DFT results

PBE predicts that GaAl2BN4 in #42 has a formation energy of -0.92 eV/atom. LDA predicts that a nanosheet of Nb3WS4Se4 has a formation energy of -0.94 eV/atom. r²SCAN predicts that HfZr7N8 in #12 (under biaxial strain of -2.25% in the (001) plane) has a near-Fermi-level density of states (DOS, window half-width ≈ 0.4 eV) of 0.300 states/eV per atom, a strain energy per atom of 18.50 meV per atom and an average in-plane normal stress (+ tensile, − compressive) of -11.32 GPa. PBE predicts that TaCo12Ga3 in #123 has a unit cell dimension a of 3.654 Å and a c lattice constant of 14.01 Å. PBE+U gives BiMn5Co2O12 in #12 a unit cell dimension a of 10.60 Å, a b lattice parameter of 7.452 Å, a c lattice constant of 7.512 Å and a lattice parameter β (conventional cell) of 134.8 °. PBE gives TaGe in #216 a near-Fermi-level density of states (DOS, window half-width ≈ 0.2 eV) of 0.837 states/eV per atom, a ⟨v_F⟩ of 3.759 10⁵ m/s, an elastic stiffness constant C11 of 98.14 GPa, an elastic stiffness constant C12 of 84.59 GPa and an elastic stiffness constant C44 of -11.44 GPa. r²SCAN predicts that W2Se3Te in #156 ((0001)-plane biaxial strain: +1%, cell clamped out of plane) has an electron effective mass m* of 0.48 m₀. MACE-MPA-0 (machine-learned potential) predicts that NbMoN2 in #44 has a formation energy of -0.70 eV/atom. LDA predicts that SnSi4C5 in #119 (remark: doubtful: it includes the strain energy of another functional's geometry) has a formation energy of 0.03 eV/atom. PBE gives baddeleyite-type TiO2 in P21/c a lowest optical-branch frequency at the BZ center (negative for an imaginary mode) of 124.8 1/cm. AM05 predicts that Heusler MgNi2In ((001)-plane biaxial strain: +1.5%, cell clamped out of plane) has a Fermi-level density of states of 0.587 states/eV per atom, a ⟨v_F⟩ of 5.970 10⁵ m/s, a strain energy per atom of 4.536 meV per atom and an average in-plane normal stress (+ tensile, − compressive) of 3.488 GPa. PBEsol gives rock-salt hafnium nitride in #225 a K_0 of 291 GPa. In the lab, HfN (Fm-3m) shows a bulk modulus of 306 GPa (rock salt, from single-crystal elastic constants). HSE06 predicts that Cd2SeTe in P3m1 (+3% biaxial strain in the (0001) plane, other dimensions held) has a calculated lowest direct band-gap energy E_dir of 0.809 eV. LDA predicts that V2AlO4 in Fd-3m has a unit cell dimension a of 8.040 Å, a density ρ of 4.929 g/cc and an avg. NN distance r_NN of 1.815 Å. When V2AlO4 (Fd-3m) is measured, a = 8.192 Å (diffraction). MACE-MPA-0 (machine-learned potential) gives RuCoSi4 in #123 a K_0 of 166 GPa. r²SCAN predicts that Sn3SiC2 in #156 (under biaxial strain of -1.2% in the (0001) plane) has a near-Fermi-level density of states (DOS, window half-width ≈ 0.2 eV) of 0.248 states/eV per atom. PBE gives ferroselite (iron diselenide) ((010)-plane biaxial strain: +2%, cell clamped out of plane) (remark: without LO-TO splitting) a highest optical phonon frequency at Γ of 288 1/cm. PET-MAD-S 1.6 (machine-learned potential) predicts that TiSi (titanium monosilicide) in #65 (-2.4% uniaxial deformation along [001], cell otherwise fixed) has a lowest optical-branch frequency at the BZ center (negative for an imaginary mode) of 169.7 1/cm. PBEsol predicts that CaTiO3 (calcium titanate) in #221 (same cell size and shape as SrTiO3) has a lowest optical-branch frequency at the BZ center (negative for an imaginary mode) of -168.0 1/cm. PET-MAD-S 1.6 (machine-learned potential) gives TiTa5Al2C4 in #156 (-2.4% uniaxial deformation along [11-20]) a mean atomic volume of 13.0 Å³ per atom. PBE predicts that Mn2STe in #187 (shear strain of +3.6% between the [11-20] and [0001] directions) has an avg. NN distance r_NN of 2.588 Å, a distance from tellurium to the closest atom in its first coordination shell of 2.813 Å and a d_max from Te to its first coordination shell of 2.824 Å. CHGNet 0.3.0 (machine-learned potential) predicts that Mg3Lu in #221 has a K_0 of 46 GPa. r²SCAN gives Cu2CdSnO4 in #164 a net magnetization of 0.07 Bohr magnetons per atom. SevenNet-0 (machine-learned potential) gives Na2TaNbO6 in #146 a G_H of 51.42 GPa, a Young's modulus (Voigt–Reuss–Hill average) of 133.6 GPa, an elastic stiffness constant C11 of 199.2 GPa, an elastic stiffness constant C12 of 70.33 GPa, an elastic stiffness constant C13 of 69.19 GPa and an elastic stiffness constant C33 of 184.5 GPa. PBEsol predicts that L12 Fe3Ni in Pm-3m (+0.5% uniaxial strain along [001]) has a near-Fermi-level density of states (DOS, window half-width ≈ 0.2 eV) of 1.415 states/eV per atom, a ⟨v_F⟩ of 2.591 10⁵ m/s, a spin polarization near the Fermi level of 15.58 %, a largest on-site spin moment of 1.827 μ_B, a strain energy per atom of 0.090 meV per atom and a uniaxial normal stress (compression negative) of 0.691 GPa. LAK predicts that YGaN2 in #141 has an electron effective mass m* of 0.45 m₀. r²SCAN gives MgZn3SSe3 in #6 a m_h* (harmonic average over directions) of 0.377 m₀. PW91 predicts that SnGeSi2O8 in #47 (under biaxial strain of +3% in the (001) plane) has an electron effective mass m* of 0.25 m₀. SevenNet-0 (machine-learned potential) gives IrCo3Si4 in R3 an elastic stiffness constant C44 of 76.07 GPa, a VRH Poisson's ratio of 0.346, a polycrystalline P-wave velocity of 5.908 km/s, a S-wave velocity of the polycrystalline material of 2.865 km/s and a Debye temperature from elastic constants of 422.6 K. PET-OMat-S (machine-learned potential) gives GeSi3C3Sn in #6 (remark: without LO-TO splitting) a highest optical phonon frequency at Γ of 788 1/cm. PET-OMat-S (machine-learned potential) predicts that IrRuGeSi in #31 has a G_H of 90.56 GPa and a Young's modulus (Voigt–Reuss–Hill average) of 236.0 GPa. LDA predicts that AuInSn3 in #9 (under biaxial strain of +1% in the (100) plane) has a near-Fermi-level density of states (DOS, window half-width ≈ 0.2 eV) of 0.449 states/eV per atom.